r2SCAN+D3(BJ)-ATM run on Sc3TiSn2N2 (P3m1, trigonal), -1.6% biaxial strain in the (0001) plane finished: volume = 15.7 Å³/atom
SevenNet-0 (machine-learned potential) run on Hf3Mn2Pd (P4/mmm, tetragonal) finished: volume = 16.6 Å³/atom
PET-MAD-S 1.6 (machine-learned potential) run on HfZr3Ti3Sn (P3m1, trigonal) finished: volume = 20.6 Å³/atom
PBEsol run on In2Al2PAs3 (Cmm2, orthorhombic) finished: volume = 24.7 Å³/atom
HSE06+D3 run on CClN (I4mm, tetragonal), at 4.5 GPa finished: volume = 17.9 Å³/atom [experiment: CClN (Pmmn) at ambient pressure: volume = 21.63 Å³/atom (diffraction)]
r2SCAN run on Ir8Ni (I4/mmm, tetragonal), -1% biaxial strain in the (110) plane finished: volume = 13.8 Å³/atom
rev-vdW-DF2 run on Hf2TiTe6 (C2/m, monoclinic) finished: volume = 29.8 Å³/atom
PBEsol run on SrNiGa6 (P4/mmm, tetragonal) finished: volume = 18.0 Å³/atom
r2SCAN run on PbGeSi (P-3m1, trigonal), -1.2% biaxial strain in the (0001) plane finished: volume = 26.9 Å³/atom
AM05 run on LaYO3 (R-3), at 9 GPa finished: volume = 14.7 Å³/atom
r2SCAN run on KSnS2 (R-3m, rhombohedral) finished: volume = 25.5 Å³/atom [experiment: volume = 24.89 Å³/atom (diffraction)]
PBEsol run on NbPd3Au5 (Imm2, orthorhombic) finished: volume = 16.1 Å³/atom